Computed values

When NaGeTaO5 (C2/c) is calculated with DFT-PBE, the atomic volume is 13.2 Å³/atom. When it is measured, the volume is 12.84 Å³/atom (diffraction). When a neutral Mg vacancy (site 1 of 3) in MgZnO2 (P3m1) (48-atom cell, from the pure elements) is calculated with DFT-PBEsol, the energy of formation is 7.67 eV. We ran DFT (LDA) on ordered In0.5Ga0.5Se (P63mc, hexagonal) (remark: doubtful: the gap is so narrow that the bands may be inverted) and found that its conduction-band effective mass is 0.06 m_0. When neutral antisite phosphorus on the arsenic sublattice in ordered AlP0.5As0.5 (R3m, rhombohedral) (64-atom host supercell) is calculated with HSE06+D4, the calculated largest Eg near the Fermi energy is 2.075 eV and the calculated HOMO-LUMO gap is 2.075 eV.